Q: What does PET-OMat-S (machine-learned potential) give for RbCo2Se2 in I4/mmm?
A: The atomic volume is 21.2 Å3/atom.

Q: What does DFT (r2SCAN) give for La2YBiO4Te2 in Amm2?
A: The atomic volume is 21.1 Å3/atom.

Q: What does r2SCAN0 give for LiTaO2 in P6_3/mmc?
A: The atomic volume is 9.3 Å3/atom.

Task: estimate the DFT (LDA) result for SrCa2As2 in P-3m1.
Answer: atomic volume 28.6 Å3/atom

Q: What does WC give for Ag2LiSbTe4 in I-42m?
A: The atomic volume is 32.4 Å3/atom.

Task: estimate the DFT (r2SCAN) result for Hf3Pd2Al3 in P-62m.
Answer: atomic volume 18.2 Å3/atom

Measurements on unstrained AuCu (P4/mmm) find a volume of 14.39 Å³/atom (diffraction).
Q: What does DFT (r2SCAN) give for L10 AuCu (-4.5% biaxial strain parallel to (100))?
A: The atomic volume is 14.4 Å3/atom.

Task: estimate the DFT (PBEsol) result for Hg3ZnS2Se2 in P3m1 (uniaxially strained by -0.5% along [1-100]).
Answer: atomic volume 25.4 Å3/atom

Task: estimate the DFT (r2SCAN) result for Ac2NOCl in P3m1.
Answer: atomic volume 23.4 Å3/atom

Task: estimate the SevenNet-0 (machine-learned potential) result for Sr2Sc2O5 in P4/mmm (-2% uniaxial strain along [100]).
Answer: atomic volume 14.8 Å3/atom

Q: What does r2SCAN+rVV10 give for Y4CoNi3Ga8 in Cm?
A: The atomic volume is 17.0 Å3/atom.

Task: estimate the PET-OMat-S (machine-learned potential) result for RhPt3 in Pm-3m.
Answer: atomic volume 15.2 Å3/atom

Experiment gives SrRuO3 (Pnma) a volume of 12.08 Å³/atom (diffraction).
Q: What does SevenNet-l3i5 (machine-learned potential) give for SrRuO3 in I4/mcm?
A: The atomic volume is 12.6 Å3/atom.

Q: What does rev-vdW-DF2 give for Zr2TiWS8 in P-3m1?
A: The atomic volume is 20.2 Å3/atom.

Q: What does PET-OMat-S (machine-learned potential) give for Ru3Zn2Sn in P-3m1?
A: The atomic volume is 14.9 Å3/atom.

Q: What does DFT (r2SCAN) give for SrMgCdSi2 in P42/mmc?
A: The atomic volume is 22.4 Å3/atom.

Task: estimate the PET-MAD-S 1.6 (machine-learned potential) result for ordered Sn0.4375Ge0.4375Si0.125 in P3m1.
Answer: atomic volume 27.9 Å3/atom

Task: estimate the DFT (r2SCAN) result for TiMnCo6 in P4/mmm (remark: doubtful).
Answer: atomic volume 11.7 Å3/atom

Task: estimate the hybrid DFT (HSE06) result for Li2BaGeS3Se in Cm.
Answer: atomic volume 23.3 Å3/atom

Task: estimate the CHGNet 0.3.0 (machine-learned potential) result for BaMgSeSO8 in R3 (at 5 gigapascals).
Answer: atomic volume 12.8 Å3/atom

Task: estimate the PET-MAD-S 1.6+D3(BJ) (machine-learned potential) result for In3VO7 in R3m.
Answer: atomic volume 14.6 Å3/atom

Q: What does SevenNet-0 (machine-learned potential) give for BAl3As2P2 in Pm?
A: The atomic volume is 19.4 Å3/atom.

Q: What does BEEF-vdW give for MnFe2Ge3 in Cmmm?
A: The atomic volume is 14.8 Å3/atom.

Task: estimate the PET-OMat-S (machine-learned potential) result for Au2MgSiS3Se in Cm.
Answer: atomic volume 22.8 Å3/atom

Task: estimate the DFT (r2SCAN) result for NiCo2HfO6 in R3 (+0.8% biaxial strain parallel to (0001)).
Answer: atomic volume 10.1 Å3/atom

Q: What does EAM (force field) give for Ag3CuAl4 in Pmmm?
A: The atomic volume is 16.2 Å3/atom.

Q: What does SevenNet-0 (machine-learned potential) give for Ba4CoCuSi6 in Fmm2?
A: The atomic volume is 25.1 Å3/atom.

Task: estimate the PET-OMat-S (machine-learned potential) result for FeMoO4 (iron(II) molybdate) in Cmcm.
Answer: atomic volume 14.4 Å3/atom

Q: What does DFT (r2SCAN) give for AuCuIn2Bi4 in P3m1?
A: The atomic volume is 27.5 Å3/atom.

Q: What does DFT (r2SCAN) give for NbTi2O6 in P312 (remark: doubtful: the cells may be in different spin or electronic states, so their differences needn't come from the stated change)?
A: The atomic volume is 10.7 Å3/atom.

When unstrained Au (Fm-3m) is measured, the volume is 16.88 Å³/atom (293 K, diffraction).
Q: What does EAM (force field) give for Au (gold) (uniaxially strained by +2.4% along [110])?
A: The atomic volume is 17.0 Å3/atom.

Q: What does r2SCAN+D3(BJ) give for N2S3O2 in C2/c?
A: The atomic volume is 16.6 Å3/atom.